Simulation summary

When MoOF3 (#14) is calculated with r2SCAN, the shear modulus is 19 GPa and the tensile modulus is 42 GPa.

When 211 MAX phase Ti2AlC is calculated with r2SCAN, the shear modulus is 124 GPa and the tensile modulus is 290 GPa. Experimentally, Ti2AlC (P63/mmc) has a shear modulus of 119 GPa (polycrystal, 298 K, resonant ultrasound spectroscopy) and a Young's modulus of 277.6 GPa (300 K, resonant ultrasound spectroscopy).

When LiPrIn2 (Fm-3m) is calculated with r2SCAN+rVV10, the shear modulus is 16 GPa and the tensile modulus is 43 GPa.

When dehydroxylated pyrophyllite (Al2Si4O11) is calculated with r2SCAN+D4, the shear modulus is 37 GPa and the tensile modulus is 90 GPa.

When Ba2UN3 (Cmme) is calculated with r2SCAN, the shear modulus is 33 GPa and the tensile modulus is 84 GPa.

When CdMn2O4 (I41/amd) is calculated with r2SCAN+U, the shear modulus is 39 GPa and the tensile modulus is 106 GPa.

We ran r2SCAN+U on LiLa4NiO8 (Cmmm) and found that its shear modulus is 82 GPa and its tensile modulus is 207 GPa.

We ran r2SCAN on Rb2HfO3 (#63) and found that its shear modulus is 22 GPa and its tensile modulus is 58 GPa.

When Nd2MgNiO6 (#148) is calculated with r2SCAN+U, the shear modulus is 91 GPa and the tensile modulus is 232 GPa.

When LuCu4In (#216) is calculated with r2SCAN, the shear modulus is 64 GPa and the tensile modulus is 164 GPa.

When La2SnSe (#166) is calculated with r2SCAN, the shear modulus is 27 GPa and the tensile modulus is 70 GPa.

When Zr2NbC2 (#12) is calculated with r2SCAN, the shear modulus is 103 GPa and the tensile modulus is 261 GPa.